crystal	symmetry	case	functional	V/N [Å³/atom]	experiment
CHf$_2$N$_3$Ti$_2$	No. 166	uniaxial [0001] strain of +3%	SevenNet-l3i5 (machine-learned potential)	11.0	-
Br$_3$K$_4$P$_3$	No. 8	-	GGA-PBE	42.4	-
HfFeSe	F-43m	+1.2% uniaxial strain along [111]	PET-OMAD-S (machine-learned potential)	15.9	-
Hf$_2$I$_3$P$_3$	No. 6	(001) in-plane biaxial strain of +0.8%	PBE+D3(BJ)	25.1	-
ordered In$_{0.5}$Al$_{0.5}$P$_{0.5}$Sb$_{0.5}$	No. 160	uniaxial [11$\bar{2}$0] strain of +2%	GGA-PBEsol	27.3	-
BrInO	No. 59	uniaxial [010] strain of +3%	PBE+D3(BJ)	22.0	-
AgAl$_9$CuIr	No. 99	-	GGA-PBE	15.5	-
wurtzite AlN	-	(10$\bar{1}$0) in-plane biaxial strain of +0.8%	MEAM (force field)	10.5	unstrained AlN (P63mc): volume 10.43 Å³/atom (diffraction)
ordered Si$_{0.5}$Ge$_{0.5}$	No. 11	-	GGA-PBEsol	21.5	-
Na3VO4	I-42m	+1.6% biaxial strain in the (001) plane	GGA-PBE	15.5	-
Cu2O	Pn-3m	-	MACE-MPA-0 (machine-learned potential)	13.2	volume 12.96 Å³/atom (diffraction)
ordered PbTe$_{0.5}$S$_{0.5}$	No. 166	-	GGA-PBE	31.0	-
AgAu$_4$In$_2$Sn	No. 25	-	GGA-PBEsol	19.9	-
CdZn3S2Se2	R3m	+1.2% biaxial strain in the (11-20) plane	GGA-PBEsol	22.4	-
Co$_8$Mo$_3$Ti	No. 115	(001) in-plane biaxial strain of +1%	PET-OMat-S (machine-learned potential)	12.2	-
ordered Sc$_{0.5}$Ga$_{0.25}$Al$_{0.25}$N	No. 156	-	MACE-MPA-0 (machine-learned potential)	12.8	-
Ni4MnFe3	I4/mmm	-	SevenNet-0 (machine-learned potential)	11.5	-
Ba$_3$O$_9$Ti$_2$Zr	No. 99	pressurized to 10 GPa	rigid-ion Morse (force field)	12.8	-
Al$_7$Ni	No. 65	uniaxial [100] strain of -3%	EAM (force field)	15.2	-
CdMgO$_6$Zn$_4$	No. 156	(0001) in-plane biaxial strain of +0.8%	GGA-PBE	13.1	-
K4Sb2O5	Amm2	-3.6% uniaxial strain along [001]	PET-OMat-S (machine-learned potential)	21.3	-
HfZr3O8	P-42m	-3% biaxial strain in the (110) plane	PET-OMat-S (machine-learned potential)	11.2	-
O$_6$Pb$_3$Se	No. 11	-	rev-vdW-DF2	17.4	-
HLiO$_6$Ta$_2$	No. 146	pressurized to 20 GPa	r²SCAN	8.8	-
O$_9$PbSr$_2$Ti$_3$	No. 123	-	PET-OMat-S (machine-learned potential)	12.3	-
ordered Mg$_{0.5}$Zn$_{0.5}$	No. 221	pressurized to 5 GPa	PET-MAD-S 1.6 (machine-learned potential)	16.0	-
GeNi$_3$RuSi$_3$	No. 6	-	LDA	12.3	-
CuAu-ordered In$_{0.5}$Ga$_{0.5}$Sb	No. 115	-	LDA	30.7	-
ordered SrHf$_{0.5}$Zr$_{0.5}$O$_3$	No. 123	-	GGA-PBEsol	14.0	-
α-GeTe	R3m	-	r²SCAN	27.9	GeTe (Fm-3m): volume 27.16 Å³/atom (diffraction)
Co$_6$Mn	No. 63	-	MEAM (force field)	11.4	-
ordered W$_{0.5}$Mo$_{0.5}$Se$_2$	No. 164	uniaxial [11$\bar{2}$0] strain of -1.5%	MACE-MPA-0+D3(BJ) (machine-learned potential)	20.3	-